Calculations on ordered Co₂Ge₀.₅Si₀.₅ in Pmn2₁ with LAK (remark: doubtful: it includes the strain energy of another functional's geometry) yield a formation energy per atom of 0.04 eV per atom.
With DFT (r2SCAN), we obtain for Ga₁₀Co₂HfSr in Pmmm (remark: doubtful: it includes the strain energy of another functional's geometry) a formation energy per atom of -0.28 eV per atom.
With PBE+U, we obtain for Y4TiMn3O14 in R-3m a formation energy per atom of -3.12 eV per atom.
Calculations on FeSbS2Te2 in P-6m2 with DFT-PBEsol yield a formation energy per atom of -0.02 eV per atom.
With optB88-vdW, we obtain for L12 Pd₃Ti a formation energy per atom of -0.65 eV per atom. When Pd3Ti (P63/mmc) is measured, the formation enthalpy is -260 kJ/mol.
Calculations on Ti₄S₂Se₃Te₃ in P3m1 with DFT (LDA) yield a formation energy per atom of -0.97 eV per atom.
Calculations on TiSiO₄ in I4̄ with DFT (r2SCAN) yield a formation energy per atom of -3.03 eV per atom.
With MACE-MPA-0 (machine-learned potential), we obtain for VCoAs₂ in Pmn2₁ a formation energy per atom of -0.34 eV per atom.